As measured, S (Fddd) has a volume of 25.76 Å³/atom (298 K, diffraction). sulphur (S) (space group R-3m, rhombohedral) was studied in rVV10, where its volume per atom equals 22 Å³/atom.
Lu2TeS (space group R3m, rhombohedral) was studied in DFT (r2SCAN), where its electronic density of states near the Fermi level (within about 0.2 eV) equals 0.150 states/eV per atom, its VRH shear modulus G equals 53.10 GPa, its modulus of elasticity (Hill average) equals 132.2 GPa, its energy relative to the R-3m phase equals -32.67 meV per atom, its VRH Poisson's ratio equals 0.245 and its isotropic aggregate VP equals 4.135 km/s.
Within DFT-PBEsol, LaCoNb2O7Br (space group P4/mmm, tetragonal) is found to have a formation energy from the elements of -2.5 eV per atom.
Within SG4, Sb3S4 (space group P6_3/m, hexagonal) is found to have a volume per atom of 24 Å³/atom.
Within DFT (r2SCAN), hexagonal perovskite barium nickelate (ε_biax = +2% in the (0001) plane, all other strains zero) (remark: doubtful: two programs disagree under PBEsol) is found to have an energy difference ΔE with respect to the unstrained lattice of 6.533 meV per atom.
Ta2Nb7 (space group C2/m, monoclinic) (at a pressure of 2 GPa) was studied in HSE12s, where its electronic density of states near the Fermi level (within about 0.2 eV) equals 1.181 states/eV per atom.
Sr3ZnO4 (space group Pm-3m, cubic) was studied in DFT-PBEsol, where its VRH shear modulus G equals 59.85 GPa, its modulus of elasticity (Hill average) equals 150.0 GPa, its elastic tensor component C11 equals 195.7 GPa, its elastic tensor component C12 equals 53.93 GPa, its elastic tensor component C44 equals 53.44 GPa and its VRH Poisson's ratio equals 0.253.
carbon tetraiodide (CI4) (space group C2/c, monoclinic) was studied in rVV10, where its calculated minimum vertical band gap equals 0.842 eV.
Ta5VAg2 (space group P-4m2, tetragonal) was studied in DFT (r2SCAN), where its electronic density of states near the Fermi level (within about 0.2 eV) equals 0.959 states/eV per atom, its spin polarization P close to the Fermi level equals 28.24 % and its largest atomic spin magnetic moment equals 1.537 μ_B.
Within DFT-PBEsol, LaInS2 (space group R-3m, rhombohedral) (at a pressure of 0.5 GPa) is found to have a harmonic mean of the directional hole effective masses of 0.343 m₀.
Within PET-OMat-S (machine-learned potential), Ba5Mg (space group C2/m) is found to have a lowest optical-branch frequency at the BZ center (negative for an imaginary mode) of 35.84 cm^-1.
Hg5Se4Te (space group R3m) (+3% biaxial strain in the (0001) plane, other dimensions held) was studied in SOGGA11, where its energy difference ΔE with respect to the unstrained lattice equals 12.12 meV per atom and its half-trace of the in-plane stress tensor (compression negative) equals 1.925 GPa.
Within rev-vdW-DF2, LiBiO2 (space group P4/nmm, tetragonal) is found to have a formation energy from the elements of -1.6 eV per atom.
Ta3WSi2C6 (space group P3m1, trigonal) was studied in hybrid DFT (HSE06), where its electronic density of states near the Fermi level (within about 0.4 eV) equals 0.268 states/eV per atom.
Within WC, Na2ZnSnSe4 (space group I-42m, tetragonal) (at a pressure of 2 GPa) is found to have a conduction-band effective mass of 0.41 m₀.
Ce2CuAgO2S2 (space group P2_1/m, monoclinic) was studied in DFT-PBEsol, where its cell length a equals 7.738 angstrom, its unit-cell edge length b equals 3.811 angstrom, its c lattice constant equals 8.855 angstrom, its ρ equals 6.992 g/cc, its average nearest-neighbor distance equals 2.379 angstrom and its β (conventional cell) equals 94.81 deg.